Simulation summary

GeSiP2 [R3m], gap: HSE06, wavelength: 589, thickness: 500 by DFT (r2SCAN) → theoretical Kane energy of the transition across the least direct gap 0.45 eV
AgCaI$_3$ [R-3m] by hybrid DFT (HSE06) → theoretical least direct gap 3.23 eV
BeOs$_2$SiU [P4/nmm] by DFT (r2SCAN) → volume 15.5 Å³ per atom
EuGeNi [Pnma] by DFT (r2SCAN) → density 7.47 g/cm³, energy above competing phases 80 meV/atom, cohesive energy 4.12 eV/atom, states at Fermi level 0.92 per eV per atom
KSb [P21/c] by hybrid DFT (HSE06) → theoretical least direct gap 1.26 eV [expt.: band gap 0.9 eV]
BeOs$_2$SiV$_4$ [Pm] by DFT (r2SCAN) → volume 12.5 Å³ per atom
As$_2$Cs$_2$KLa [Ibam] by hybrid DFT (HSE06) → theoretical band gap 1.73 eV
AlCuS$_2$ [Cmmm] by derived from the RPA on formation and cohesion (on PBEsol's orbitals) → formation energy per S atom by the RPA -1.88 eV
Al$_3$Re$_3$Ru$_2$V$_2$ [P4/mmm] by DFT (r2SCAN) → theoretical band gap 0.00 eV
CaCu$_3$Ge$_4$O$_{12}$ [Im-3] by DFT (r2SCAN) → bulk modulus 235 GPa
Ba$_3$Fe$_2$O$_7$ [Cmce] by hybrid DFT (HSE06) → theoretical band gap 2.57 eV
GdKO$_2$ [R-3m] by DFT (r2SCAN) → largest atomic moment 6.86 μB, magnetisation 0.00 T, lead of parallel spins over the best other order -4 meV per magnetic atom
LiMnO$_2$ [Pnma] by r2SCAN+U+rVV10 → density 4.28 g/cm³, energy above competing phases 59 meV/atom [expt.: LiMnO2 (orthorhombic, Pmmn): density 4.2 g/cm³]
tetragonal LaOCl [P4/nmm] by hybrid DFT (HSE06) → theoretical band gap 5.70 eV
Ba$_4$CrSe$_5$ [P4/nmm] by r2SCAN+rVV10 (remark: the magnetic order is undecided) → largest atomic moment 3.40 μB, magnetisation 0.14 T, size of the spin polarisation at Fermi level 100 %, lead of parallel spins over the best other order 0.0 meV per magnetic atom
AlMgY [Imma] by DFT (r2SCAN) → volume 22.7 Å³ per atom
GaGeMn$_2$Th [I4mm] by DFT (r2SCAN) → largest atomic moment 3.65 μB, magnetisation 0.00 T, size of the spin polarisation at Fermi level 0.0 %, lead of parallel spins over the best other order -62 meV per magnetic atom
Cs$_2$La$_3$SbTe$_4$ [R-3m] by r2SCAN+rVV10 → formation energy -1.71 eV per atom
Be$_2$GeNa$_2$Se [Pmma] by r2SCAN+rVV10 → formation energy -0.36 eV per atom
B$_4$RuTa$_5$ [Pmmn] by DFT-PBE → formation energy -0.70 eV per atom
F$_6$FeMgMn [C2/m], transition: Curie by r2SCAN+U fit to orders, Monte Carlo → Curie temperature by the fit to orders 34 K
Re5Co3H [P3m1] by DFT (r2SCAN) → shear modulus 139 GPa, Young's modulus 362 GPa
SrTiO3 [Ima2] by DFT (r2SCAN) → volume 11.9 Å³ per atom [expt.: SrTiO3 (Pm-3m): volume 11.85 Å³/atom (diffraction)]
Li2SiH6 [P42/mnm] by DFT (r2SCAN) → density 1.10 g/cm³, energy above competing phases 38 meV/atom, cohesive energy 2.60 eV/atom